crystal  space group  case  theory  remark  ionization energy [eV]  observed
HfSnPt2S8  -  sheet  r2SCAN+rVV10  -  6.58  -
monoclinic InSe  -  sheet, 3 layers  HSE06@PBE  -  5.84  -
Sc2F3Br3  -  point defect Te(Br) in a sheet, 1 in 12  PBE  doubtful  5.36  -
2H-MoTe2  P63/mmc  sheet, 3 layers  HSE06@PBE  -  4.85  MoTe2 (P63/mmc): ionisation energy = 4.9 eV ((0001) face, photoemission)
zinc-blende GaAs  F-43m  (110) surface, 10.2 Å film  optB88-vdW  -  5.05  ionisation energy = 5.47 eV ((110) face)
(10-10)-oriented R8 Ge surface  R-3, rhombohedral  9.4 Å film, hydrogen-capped  PBE  -  4.49  -
MgZnSe2  P3m1  (11-20) surface, 6.2 Å film  PBE0@PBE  -  7.04  -
trigonal WSSe  P-3m1, trigonal  sheet, 2 layers  r2SCAN  -  4.65  -
SrCa2F6  P-3m1  (10-10) surface, 6.8 Å film  PBEsol  -  7.59  -
SnSi5  P3m1  (11-20) surface, 7.9 Å film, hydrogen-capped  LDA  -  4.82  -
Bi2InSbTe6  -  neutral point defect Sb(Bi) (site 1 of 2) in a sheet, 20-atom cell  PBE+D3  doubtful  5.21  -
trigonal Hf3TiS8  P-3m1, trigonal  sheet, 3 layers  PBE+D3(BJ)  -  6.17  -
hexagonal BN  P-6m2, hexagonal  sheet, 3 layers  r2SCAN+rVV10  -  6.02  -
La4S5O  Cm  (010) surface, 6.4 Å film  PBE  -  4.57  -
(11-20)-oriented rhombohedral Ga2Al2As3Sb surface  R3m, rhombohedral  6.2 Å film  LDA  -  5.17  -
orthorhombic SnGeS2  Pmc21, orthorhombic  sheet, 3 layers  rVV10  doubtful  4.14  -
(11-20)-oriented trigonal MgZn3S4 surface  P3m1, trigonal  5.7 Å film  HSE06@PBE  -  7.01  -
quartz (SiO2)  P3221, trigonal  (0001) slab, 7.3 Å film  HSE06@PBE  -  9.88  SiO2 (amorphous): ionisation energy = 9.4 eV
(110)-oriented antifluorite Mg2Sn surface  -  4.8 Å film  PBE+D3(BJ)  -  3.74  -
MgH4ZnO4  -  neutral point defect V(O) (3-fold site) in a sheet, 20-atom cell  HSE06@PBE  doubtful  4.94  -
(001)-oriented rock-salt SnTe surface  -  12.6 Å film  revPBE  doubtful: the k-points may have missed a band edge, or a crossing of bands  3.99  -
(010)-oriented orthorhombic Ga2AlN3 surface  Immm, orthorhombic  6.2 Å film  PBE0@PBE  -  5.62  -
α-SnSe  Pnma, orthorhombic  sheet, 1 layer  rev-vdW-DF2  -  4.50  SnSe (orthorhombic (GeS-type, Pnma)): ionisation energy = 4.92 eV ((100) face, XPS secondary cut-off)
Ga2O3  -  (100) film, about 12 Å thick  LDA  -  7.32  -
AlSc4N5  I4/m  (100) surface, 13.9 Å film  vdW-DF-C09  -  3.50  -
(10-10)-oriented hexagonal HfC surface  P63mc, hexagonal  9.8 Å film  PBE  -  3.39  -
orthorhombic WMoSe4  Pmmn, orthorhombic  sheet, 3 layers  PBE0@PBE  -  5.45  -
1T-HfSe2  P-3m1  sheet, 4 layers  LDA+SOC  -  5.51  -
(110)-oriented ZnTe surface  -  8.7 Å film  HSE06@PBE  -  5.73  ionisation energy = 5.75 eV ((110) face)
(110)-oriented monoclinic CdBiS2Br surface  C2/m, monoclinic  7.8 Å film  revPBE  -  6.08  -
SnPt3S2Se6  -  sheet  LDA  doubtful  5.88  -
SnSSe  -  neutral point defect V(Sn) (next to 2 S and 4 Se) in a sheet, 27-atom cell  PBE  doubtful  5.86  -